Calculated properties

formula  space group  case  experiment  functional  remark  result
TiVMoCu  F-43m  -  -  HSE  doubtful: it includes the strain energy of another functional's geometry  formation energy 0.06 eV/atom
La2Cu3Ge  Pmm2  on the lattice of La2Zn3Ge  -  r²SCAN  -  density of states within about 0.2 eV of the Fermi level 0.567 states/eV per atom; Drude plasma energy (mean over directions) 3.087 eV; resistivity times mean free path, ρλ (mean over directions) 22.04 10⁻¹⁶ Ω m²
BaSrMnTeO6  F-43m, cubic  -  -  HSE  not the ground state  formation energy -2.15 eV/atom
Sr2NiAu3Zn4  Amm2, orthorhombic  -  -  r2SCAN+rVV10  -  density of states within about 0.4 eV of the Fermi level 0.452 states/eV per atom; energy of mixing from SrAu2Zn2 and SrNi2Zn2 in the I4/mmm structure -11.49 meV/atom
SnSi5  Imm2  -  -  GGA-PBEsol  -  shear modulus (Hill average) 51.79 GPa; Young's modulus (Hill average) 128.2 GPa; Poisson's ratio (Hill average) 0.238; Vickers hardness (empirical estimate) 7.820 GPa; longitudinal speed of sound in a polycrystal 6.808 km/s
R-niobium pentoxide  -  -3% strain applied along the [001] axis  unstrained Nb2O5 (orthorhombic, Pbam): band gap = 3.5 eV  rVV10  -  theoretical smallest direct gap 2.618 eV
ordered Al0.5InGa0.5SSe2  P1, triclinic  -  -  PET-OMat-S (machine-learned potential)  -  transverse speed of sound in a polycrystal 1.841 km/s; elastic Debye temperature 200.8 K
InGaAsBi  P3m1  -  -  PET-OMAD-S (machine-learned potential)  -  formation energy -0.07 eV/atom
YAuTe2  R-3m, rhombohedral  -  -  r²SCAN  -  formation energy -0.98 eV/atom
Y2ZrScP2  Immm, orthorhombic  -  -  WC  -  formation energy -1.16 eV/atom
Sr2Zn2BiSbF2  P4mm, tetragonal  -  -  PET-MAD-S 1.6 (machine-learned potential)  -  lowest optical phonon at the zone centre (negative if imaginary) 51.42 cm⁻¹
ordered Cs2Sr2As0.5P0.5Bi  I4mm, tetragonal  -  -  r²SCAN  -  electron effective mass 0.22 m_e
CaIn4Zn2  I4/mmm, tetragonal  -  -  HISS  -  density of states within about 0.2 eV of the Fermi level 0.260 states/eV per atom
YRh2NiB  P4/mmm, tetragonal  +2% strain applied along the [100] axis  -  PET-MAD-S 1.6 (machine-learned potential)  -  lowest optical phonon at the zone centre (negative if imaginary) 52.93 cm⁻¹
strontium zinc oxide (SrZnO2)  Pnma, orthorhombic  pressure: 8 GPa  SrZnO2 (Pnma): band gap = 3.95 eV (nanostructure, optical absorption edge)  HSE  -  theoretical band gap 4.07 eV
IrGaAl2  Cmcm, orthorhombic  -  -  LDA  -  volume 14.9 Å³/atom
WSSe  R3m, rhombohedral  -  -  GFN1-xTB (tight binding)  doubtful: it relaxed to a cell whose proportions differ from the given one's by over 8%  volume 17.5 Å³/atom
InAl5N6  P31m  -  -  r²SCAN  -  density 4.145 g/cm³; mean distance to the nearest neighbour 1.905 Å; lattice constant a 5.500 Å; lattice constant c 5.103 Å; mean distance from the In site to its 4 nearest neighbours 2.142 Å
Cd2In2O5  R3m, rhombohedral  -  -  SCAN+rVV10  -  hole mass (harmonic mean over directions) 1.923 m_e
Sc3RuGaAl2Ge2  Amm2, orthorhombic  -  -  LDA (VWN)  -  theoretical band gap 0.00 eV
Hg2SiSe2S2  P1, triclinic  -  -  GGA-PBEsol  -  shear modulus (Hill average) 18.96 GPa; Young's modulus (Hill average) 48.31 GPa; highest zone-centre vibration of the computed cell 493.0 cm⁻¹; energy of mixing from Hg2SiS4 and Hg2SiSe4 in the I-4 structure 1.245 meV/atom; Poisson's ratio (Hill average) 0.274; longitudinal speed of sound in a polycrystal 3.077 km/s
HgSnBiAs  I2_12_12_1, orthorhombic  -  -  HISS  -  theoretical band gap 0.00 eV
CrMn2Ga  Fm-3m, cubic  under biaxial strain of +2.4% in the (001) plane, other dimensions fixed  -  SOGGA  doubtful  density of states within about 0.2 eV of the Fermi level 0.883 states/eV per atom; mean Fermi velocity 1.803 10⁵ m/s; spin polarisation near the Fermi level -88.17 %; largest spin moment on one atom 1.236 μB; energy relative to the unstrained cell 18.08 meV/atom; mean in-plane stress, positive in tension 9.976 GPa
Cs2OsZnC6N6  Fm-3m  -  -  GGA-PBEsol  -  lowest optical phonon at the zone centre (negative if imaginary) -54.97 cm⁻¹